Simulation summary

According to the RPA on the bulk modulus (on r²SCAN's orbitals), yttrium zirconium nitride (Y4ZrN5) (space group I4/m) has a RPA bulk modulus of 189 GPa.
According to the RPA on the bulk modulus (on r²SCAN's orbitals), Ta2GaC MAX phase (space group P63/mmc) has a RPA bulk modulus of 209 GPa.
At the the RPA on the bulk modulus (on r²SCAN's orbitals) level, Ti4O5 (space group I4/m) shows a RPA bulk modulus of 212 GPa.
At the the RPA on the bulk modulus (on r²SCAN's orbitals) level, intermetallic ScHf (space group P-6m2) shows a RPA bulk modulus of 85.1 GPa.
At the the RPA on the bulk modulus (on r²SCAN's orbitals) level, scandium copper oxide (Sc3CuO) (space group Cmcm) shows a RPA bulk modulus of 107.8 GPa.
At the the RPA on the bulk modulus (on r²SCAN's orbitals) level, strontium rhodium germanide (SrRhGe2) (space group Cmcm) shows a RPA bulk modulus of 86.9 GPa.
In the lab, Ti2GaN (P63/mmc) shows a bulk modulus of 189 GPa (anvil cell compression). At the the RPA on the bulk modulus (on r²SCAN's orbitals) level, titanium gallium nitride (Ti2GaN) (space group P63/mmc) shows a RPA bulk modulus of 171 GPa.
At the the RPA on the bulk modulus (on r²SCAN's orbitals) level, Sc3ZnC (space group Imma) shows a RPA bulk modulus of 94.1 GPa.
According to the RPA on the bulk modulus (on r²SCAN's orbitals), Cd2SnSiP4 (space group I-4) has a RPA bulk modulus of 77.4 GPa.
Experiment gives SrTe (Fm-3m) a bulk modulus of 39.5 GPa (powder). According to the RPA on the bulk modulus (on r²SCAN's orbitals), rock-salt SrTe (space group Fm-3m) has a RPA bulk modulus of 37 GPa.
According to the RPA on the bulk modulus (on r²SCAN's orbitals), intermetallic MoBe3 (space group R-3m) has a RPA bulk modulus of 183 GPa.
At the the RPA on the bulk modulus (on r²SCAN's orbitals) level, delta-AuSn (space group P63/mmc) shows a RPA bulk modulus of 91.4 GPa.